Simulation summary

CsCl-type LiAg; r²SCAN with the RPA's correction; mean energy of a set of vacancies with the RPA's correction 0.76 eV
hexagonal Y2ReAl3 (No. 194); r2SCAN meta-GGA; volume 19.5 Å³ per atom
tetragonal YPd2Si2 (No. 139), temperature: 1200; PET-MAD; difference between the largest and the smallest expansion along the cell's axes, from 300 K to 1200 K, in dynamics under a universal potential 23.8 10⁻⁶/K
monoclinic LiGd2RuO6 (No. 14), neutral vacancy on the oxygen sublattice (V_O); r2SCAN meta-GGA; change of the net moment by a vacancy 1.2 μB
D019 Sc3In, (30-31) slab; r2SCAN meta-GGA; surface energy 1.27 J/m²
trigonal Bi4HgSe7 (No. 164); r²SCAN+rVV10; formation energy -0.39 eV per atom
rhombohedral boron subphosphide (No. 166), (0001) slab; r²SCAN+rVV10 (remark: may be polar); surface energy 3.35 J/m²
monoclinic Cu2GeSeS2 (No. 9); HSE06 hybrid DFT; calculated band gap 1.09 eV
Sr2Rh3Sn (R-3m), (11-23) surface; r2SCAN meta-GGA; work function 3.13 eV
α-magnesium sulfate; r2SCAN meta-GGA; formation energy -2.13 eV per atom [measured: formation enthalpy -1284.9 kJ/mol (298 K)]
tetragonal Cu2MgIn2S5 (No. 122); r²SCAN+rVV10; density 4.23 g/cm³; energy above competing phases 19 meV/atom; cohesive energy 3.90 eV/atom
cubic IrGe2 (No. 225), (111) slab; RPBE; adsorption energy of H by RPBE -0.15 eV; adsorption energy of OH by RPBE 0.26 eV; adsorption energy of H less that of OH by RPBE -0.41 eV
orthorhombic KBaVO4 (No. 62); r²SCAN+rVV10; formation energy -2.93 eV per atom
triclinic Nb48Si15Sb (No. 1), (110) slab; r2SCAN meta-GGA; surface energy 2.13 J/m²
trigonal SrZn7O8 (No. 156); HSE06 hybrid DFT; net magnetic moment 0.00 μB per atom
tetragonal Li2Mg2Ag5 (No. 139), (109) slab; r2SCAN meta-GGA; work function 3.79 eV
tetragonal CaMgSi2As4 (No. 82); r2SCAN meta-GGA; calculated band gap 1.17 eV
rhombohedral ordered Ga0.25Al1.75O3 (No. 148); HSE06 hybrid DFT; calculated band gap with spin-orbit coupling 7.41 eV
orthorhombic CeHf2N4 (No. 63); r²SCAN+rVV10; volume 12.8 Å³ per atom
cubic Fe6Sn23 (No. 225), (111) slab; RPBE; adsorption energy of O by RPBE 0.62 eV
triclinic La8Ga7MoO24 (No. 2); HSE06 hybrid DFT; formation energy -2.77 eV per atom
orthorhombic copper zinc germanium sulfide; HSE06+D3; calculated band gap 1.99 eV [measured: band gap 2.25 eV (wurtz-stannite, direct)]
Co5Al6 (Immm); r2SCAN meta-GGA; bulk modulus 152 GPa
orthorhombic Dy3GaO6 (No. 36); a search for hops corrected in HSE06 (with a learned potential, which alone relaxed some or all structures); migration barrier for interstitial Cu along the easiest path, by HSE06 0.709 eV
orthorhombic TiMnSi2 (No. 55), (021) slab; r2SCAN meta-GGA; work function 4.58 eV
θ-CuGa2 (P4/mmm); r2SCAN meta-GGA; volume 15.2 Å³ per atom [measured: volume 15.59 Å³/atom (diffraction)]
C15 LaNi2 (No. 227); r2SCAN meta-GGA; formation energy -0.25 eV per atom [measured: LaNi2 (phase not stated): formation enthalpy -59.9 kJ/mol]
orthorhombic ScPtSi2 (No. 62), (101) slab; r2SCAN meta-GGA; work function 4.21 eV
tetragonal Zr2GeAsTe2 (No. 115); r²SCAN+rVV10; formation energy -0.98 eV per atom
Zn2BeO3 (Imm2); r2SCAN meta-GGA; density 5.25 g/cm³; energy above competing phases 64 meV/atom; cohesive energy 4.56 eV/atom
SnWO4 (Pnna), (100) surface; r2SCAN meta-GGA; surface energy 0.37 J/m²
cubic Ba3Nb4O12 (No. 229), (310) slab; r2SCAN meta-GGA; surface energy 1.19 J/m²